First-principles data

cubic Sr2NiWO6 [Fm-3m], -0.8% biaxial strain in the (111) plane
functional: DFT (PBEsol)
remark: doubtful
m_h* (harmonic average over directions): 0.688 m0

Sc2AsPO8 [I-4m2], (001) biaxial strain, ε = -0.75%
functional: r2SCAN meta-GGA
ε_zz (z normal to the (001) plane): 0.468 %

CaSrRu2O6 [Imm2]
functional: SevenNet-l3i5 (machine-learned potential)
mean atomic volume: 12 Å³/atom

ordered Hf0.75Zr0.25O2 [P-42m], (001) biaxial strain, ε = +0.8%
functional: HSE06@PBE
calculated VBM–CBM gap: 6.3 eV

TaWCr2P4 [Amm2], at 6 GPa
functional: rev-vdW-DF2
mean atomic volume: 13 Å³/atom

MnFePd3Ni3 [P-4m2]
functional: TPSS
DOS within ~0.2 eV of E_F: 0.652 states/eV per atom
spin polarisation in the vicinity of the Fermi level: -45.16 %
maximum local spin moment: 3.601 μB

Co2CrSi [Fm-3m]
functional: WC
DOS within ~0.2 eV of E_F: 0.556 states/eV per atom
average Fermi velocity: 1.940 10⁵ m/s
spin polarisation in the vicinity of the Fermi level: 99.04 %
maximum local spin moment: 1.957 μB

fluorite calcium fluoride, +0.75% uniaxial strain parallel to [110]
functional: r2SCAN meta-GGA
remark: without LO-TO splitting
highest optical phonon frequency at Γ: 328 cm-1
experiment: unstrained CaF2 (fluorite, Fm-3m): highest zone-centre phonon = 323 cm⁻¹ (single crystal, 300 K, Raman spectroscopy)

Ni6Ge2P [P-62m], at 2 GPa
functional: DFT (PBEsol)
calculated VBM–CBM gap: 0.0 eV

24R-silicon carbide
functional: optB88-vdW
CBM effective mass: 0.47 m0
experiment: SiC (phase not stated): electron mass = 0.6 m_e

GeSiN2O [P2_1], (100) biaxial strain, ε = -3%
functional: DFT (PBE)
CBM effective mass: 0.43 m0

NiCo2Si6 [Immm]
functional: SevenNet-l3i5 (machine-learned potential)
E_f: -0.5 eV/atom

NbW2MoSe8 [Imm2]
functional: PBE+D3(BJ)
longest center-to-vertex distance in the Nb coordination polyhedron: 2.572 angstrom

AgCuSn [I4/mmm], +1% uniaxial strain along [110]
functional: DFT (PBE)
mean atomic volume: 19 Å³/atom

ordered Zr0.5Hf0.5O2 [I4_1/a]
functional: DFT (PBEsol)
lowest optical phonon frequency at Γ (imaginary shown as negative): 85.74 cm-1
mean high-frequency relative permittivity: 5.365
long-wavelength refractive index n_∞ averaged over polarisation directions: 2.316
n_e − n_o: -0.116

ordered Cd0.25Hg0.75Te [P-43m]
functional: Stillinger-Weber (force field)
incompressibility: 42 GPa

CdHgZn2S4 [P3m1]
functional: DFT (PBEsol)
m_h* (harmonic average over directions): 0.312 m0

Cd2Mg6S5Se3 [P3m1], ε_biax = +3% in the (0001) plane, all other strains zero
functional: PBE+D3(BJ)
CBM effective mass: 0.20 m0

LaBi3 [Pm-3m]
functional: MACE-MPA-0 (machine-learned potential)
incompressibility: 53 GPa

PtVGeSi [Pm], ε_biax = +3% in the (001) plane, all other strains zero
functional: DFT-LDA
DOS within ~0.2 eV of E_F: 0.683 states/eV per atom

lead metatantalate (PbTa2O6) [R3]
functional: DFT (PBE)
mean atomic volume: 14 Å³/atom

tantalum carbide (TaC) [P3m1]
functional: PET-OMAD-S (machine-learned potential)
mean atomic volume: 14 Å³/atom
experiment: TaC (Fm-3m): volume = 11.04 Å³/atom (diffraction)

ordered Ta0.5Nb0.5N [Pmm2], at 6 GPa
functional: DFT (PBEsol)
cell parameter a: 2.850 angstrom
b-axis length: 2.912 angstrom
c lattice constant: 5.042 angstrom
calculated density: 11.98 g cm⁻³
average distance from each atom to its closest neighbor: 2.196 angstrom
shortest bond length from N to its first coordination sphere: 2.187 angstrom

Ni3Sn2Bi2 [Cm]
functional: DFT (PBE)
DOS within ~0.2 eV of E_F: 0.448 states/eV per atom